First-principles data

PBEsol predicts that a substitutional C impurity at the N site (next to 6 Zr) in Zr2NbN3 (P-3m1) (site fraction 1/12) has an a-axis length of 3.185 Å, a c-axis lattice parameter of 7.789 Å, an average distance from the impurity site to the 6 nearest atoms of 2.269 Å and a per-atom volume change ΔV/V_0 of 0.648 %.

In the lab, CaIn2As2 (P63/mmc) shows a = 4.148, c = 17.726 Å (hexagonal EuIn2P2 type, single crystal, 200 K, single-crystal X-ray diffraction). PBE predicts that CaIn2As2 (P6_3/mmc) has an a-axis length of 4.218 Å and a c-axis lattice parameter of 17.88 Å.

r2SCAN+D3(BJ) predicts that a substitutional As impurity at the Se site (site 7 of 7) in Zr2Pt3S3Se7 (P3m1) (doped with 4.76% arsenic) has an a-axis length of 3.705 Å, a c-axis lattice parameter of 27.26 Å, an average distance from the impurity site to the 3 nearest atoms of 2.476 Å and a per-atom volume change ΔV/V_0 of -1.230 %.

PBE predicts that a substitutional Cd impurity at the Ga site in CuAu-type InGaAs2 (site fraction 1/8) has an a-axis length of 4.233 Å, a c-axis lattice parameter of 6.006 Å, an average distance from the impurity site to the 4 nearest atoms of 2.647 Å and a per-atom volume change ΔV/V_0 of 1.023 %.

When unstrained Al4C3 (D7_1 type, R-3m) is measured, a = 3.33, c = 24.98 Å. PBEsol gives rhombohedral Al4C3 (R-3m) (under +1.5% of biaxial strain in the (0001) plane) an a-axis length of 3.389 Å and a c-axis lattice parameter of 24.89 Å.

rev-vdW-DF2 predicts that Br substituting for Se (next to 3 Zr) in HfZrSe4 (P-3m1) (under +1.5% of biaxial strain in the (0001) plane, 6.25% Br) has an a-axis length of 3.784 Å, a c-axis lattice parameter of 12.31 Å, an average distance from the impurity site to the 3 nearest atoms of 2.822 Å and a per-atom volume change ΔV/V_0 of 0.461 %.

r2SCAN gives Sc3AlN4 (C2/m) an a-axis length of 10.31 Å, a lattice parameter b of 3.113 Å, a c-axis lattice parameter of 5.415 Å, a theoretical density of 4.223 g/cc, an average nearest-neighbor distance of 2.166 Å and a β (conventional cell) of 99.63 °.

PBEsol predicts that a substitutional Mg impurity at the Ag site in AgLi5AlSn (R3m) (site fraction 1/4) has an a-axis length of 4.586 Å, a c-axis lattice parameter of 22.53 Å, an average distance from the impurity site to the 14 nearest atoms of 3.039 Å and a per-atom volume change ΔV/V_0 of 1.787 %.

PBEsol predicts that a substitutional Bi impurity at the Si site (site 1 of 2) in GeSi3O8 (Immm) (site fraction 1/9) has an a-axis length of 5.601 Å, a lattice parameter b of 6.176 Å, a c-axis lattice parameter of 6.100 Å, an average distance from the impurity site to the 6 nearest atoms of 2.100 Å and a per-atom volume change ΔV/V_0 of 7.280 %.

LDA gives AlBAs2 (R3m) an a-axis length of 3.647 Å and a c-axis lattice parameter of 18.47 Å.

r2SCAN predicts that a 2D slab of HfZrS4 has an a-axis length of 3.665 Å, a lattice parameter b of 6.348 Å and a thickness t measured between outermost atomic centres of 2.872 Å.

PBEsol predicts that Mn substituting for Li (site 1 of 2) in Li2TaNbO6 (R3) (1 in 8) has an a-axis length of 5.169 Å, a c-axis lattice parameter of 13.82 Å, an average distance from the impurity site to the 6 nearest atoms of 2.175 Å and a per-atom volume change ΔV/V_0 of 1.448 %.

LDA gives a substitutional Cd impurity at the Al site (site 3 of 3) in GaAl3As4 (R3m) (site fraction 1/12) an a-axis length of 3.986 Å, a c-axis lattice parameter of 39.27 Å, an average distance from the impurity site to the 4 nearest atoms of 2.555 Å and a per-atom volume change ΔV/V_0 of 0.906 %.

PBE predicts that a substitutional Se impurity at the P site in GaInP2 (C2/m) (site fraction 1/18) has an a-axis length of 6.577 Å, a lattice parameter b of 3.780 Å, a c-axis lattice parameter of 6.608 Å, an average distance from the impurity site to the 6 nearest atoms of 2.788 Å and a per-atom volume change ΔV/V_0 of 0.943 %.

PBEsol predicts that Ge6STe5 (P1) has an a-axis length of 4.202 Å, a lattice parameter b of 7.133 Å and a c-axis lattice parameter of 10.83 Å.

r2SCAN predicts that a substitutional La impurity at the Th site in ThOs2B2 (Fddd) (site fraction 1/6) has an a-axis length of 6.596 Å, a lattice parameter b of 9.089 Å, a c-axis lattice parameter of 10.14 Å, an average distance from the impurity site to the 10 nearest atoms of 3.037 Å and a per-atom volume change ΔV/V_0 of 0.232 %.